| Compound | Space group | Case | Functional | Remark | Result | expt. |
|---|---|---|---|---|---|---|
| spinel MgGa2O4 | Fd-3m | neutral Mg-on-Ga antisite, 28-atom cell | DFT (PBE) | - | maximum atom-resolved spin moment 0.089 Bohr magnetons | - |
| (0 0 1) Al2Ge2O7 surface | C2/c | thickness t = 9.1 Å | DFT (PBEsol) | - | avg. NN distance r_NN 1.749 Å; geometric slab thickness excluding atomic radii 7.581 Å; shortest interatomic contact 1.708 Å | - |
| AlGaAs2 | Pmn21 | - | PET-MAD-S 1.6 (machine-learned potential) | - | cell volume per atom 22.9 Å³/atom | - |
| wurtzite AlN | P63mc | - | DFT (PBE) | - | cell length a 3.132 Å; c-axis lattice parameter 5.024 Å; mass density 3.189 g/cm³; avg. NN distance r_NN 1.904 Å; shortest interatomic contact 1.904 Å | a = 3.11, c = 4.982 Å (fully relaxed), density 3.23 g/cm³ (typical polycrystalline ceramic) |
| (0 0 1) Al4Ni3 surface | C2/m | thickness t = 13.7 Å | DFT (PBE) | - | specific surface energy 1.39 J m-2 | - |
| (1 1 0) chalcopyrite InAgS2 surface | - | thickness t = 4.1 Å | PBEsol+D3(BJ) | - | electron affinity χ 4.15 eV | - |
| ZrGa3 | I4/mmm | Al substituting for Ga (site 2 of 2), 6.67% Al | DFT (PBE) | - | density of states within about 0.4 eV of the Fermi energy 0.320 states/eV per atom | - |
| K4CdAs2 | R-3m | - | DFT (r2SCAN) | - | formation enthalpy -0.55 eV per atom | - |
| Sn3Ag12Sb | Pmm2 | neutral point defect V_Sn (site 1 of 3), vs. pure elements, 32 atoms/cell | r2SCAN+D3(BJ) | doubtful: it includes the strain energy of another functional's geometry | E_f 1.46 eV | - |
| Al2PCl2Br | P2/m | point defect Zr_Al (next to 2 Br, 1 Cl and 1 P), site fraction 1/8 | PBE+D3(BJ) | - | computed maximum gap around the Fermi energy 1.255 eV; computed HOMO-LUMO energy gap ΔE_HL 0.148 eV | - |
| Ni2GeSi | Pmn21 | - | DFT (PBEsol) | - | formation enthalpy -0.48 eV per atom | - |
| Cu3Ni2 | R-3m | point defect Pt_Ni, x_Pt = 12.5% | DFT (PBEsol) | doubtful | net magnetic moment of the simulation cell (spin only) 0.000 Bohr magnetons; maximum atom-resolved spin moment 0.000 Bohr magnetons | - |
| CoI2 | P-3m1 | sheet, layer count 4 | DFT (LDA) | - | WF 4.77 eV | - |
| (11-20) GaAlCu2O4 surface | P-3m1 | thickness t = 7.4 Å | PBE+D3(BJ) | - | electron affinity χ 3.88 eV | - |
| Mo2SSe2Te | P3m1 | - | rev-vdW-DF2 | - | cell length a 3.323 Å; c-axis lattice parameter 13.12 Å | - |
| BN | F-43m | - | HSE06@PBE | - | computed band-gap energy 5.86 eV | band gap 6.4 eV (cubic) |
| (0 0 1) NiCoSi surface | Pnma | thickness t = 10.5 Å | DFT (PBE) | - | specific surface energy 2.25 J m-2 | - |
| B20 NiSi | P213 | - | AM05 | - | density of states within about 0.2 eV of the Fermi energy 0.329 states/eV per atom | - |
| rock-salt MgO | - | - | WC | - | cell volume per atom 9.6 Å³/atom | volume 9.31 Å³/atom (296 K, diffraction) |
| TaNb3N4 | Cm | P substituting for N (next to 6 Nb), 1 in 12 | DFT (PBEsol) | - | energy of substitution 2.81 eV | - |
| Ge3Si3SeN7 | R3 | distant pair | DFT (PBEsol) | - | computed maximum gap around the Fermi energy 0.660 eV; computed HOMO-LUMO energy gap ΔE_HL 0.000 eV | - |
| CdIn | P4/nmm | - | PW91 | - | formation enthalpy 0.01 eV per atom | - |
| ZnSiP2 | P3m1 | (11-20) surface, 7.5 Å film | DFT (PBEsol) | - | valence band maximum below the vacuum level 5.19 eV | - |
| Sn2SeS3 | P-3m1 | - | PBE0@PBE | - | computed direct gap E_g,dir 2.634 eV | - |